DFT results

We ran Tersoff (force field) on trigonal carborundum (space group P3m1) (-1.5% biaxial strain in the (11-20) plane) (remark: doubtful: the result may have an error that comes from the set-up or the analysis; without LO-TO splitting) and found that its highest zone-center phonon is 1078 cm-1. Experiment gives unstrained SiC (3-layer polytype, F-43m) a highest zone-centre phonon of 795 cm⁻¹ (Raman).

When CdZn5SSe5 (space group Pm) (on the lattice of MgZn5SSe5) is calculated with DFT (r2SCAN) (remark: without LO-TO splitting), the highest zone-center phonon is 306 cm-1.

When B5Bi2As2Sb (space group R3m) is calculated with DFT (PBEsol) (remark: without LO-TO splitting), the highest zone-center phonon is 666 cm-1.

We ran DFT (r2SCAN) on SrLaAu2Ga2 (space group P-3m1) (remark: without LO-TO splitting) and found that its highest zone-center phonon is 169 cm-1.

We ran SevenNet-l3i5 (machine-learned potential) on antiperovskite AlCY3 (remark: without LO-TO splitting) and found that its highest zone-center phonon is 347 cm-1.

When inverse perovskite InNTi3 is calculated with DFT (LDA) (remark: without LO-TO splitting), the highest zone-center phonon is 625 cm-1.

When WTaAl6 (space group C2/m) is calculated with DFT (PBEsol) (remark: without LO-TO splitting), the highest zone-center phonon is 371 cm-1.

We ran DFT (PBEsol) on orthorhombic AgCu4Pt4Ti (space group Pmmm) (-4.5% biaxial strain in the (100) plane) (remark: without LO-TO splitting) and found that its highest zone-center phonon is 285 cm-1.